Simulation summary

## potassium hexafluorobismuthate (space group P4<sub>2</sub>/mcm)
r²SCAN+rVV10 results
average volume per atom: 16.9 Å³/atom
experimental value: KBiF6 (P-4c2): volume 17.33 Å³/atom (diffraction)

## SmTh3N4 (space group R-3m), neutral N vacancy, N-rich
r²SCAN results
ΔE<sub>f</sub>: 4.24 eV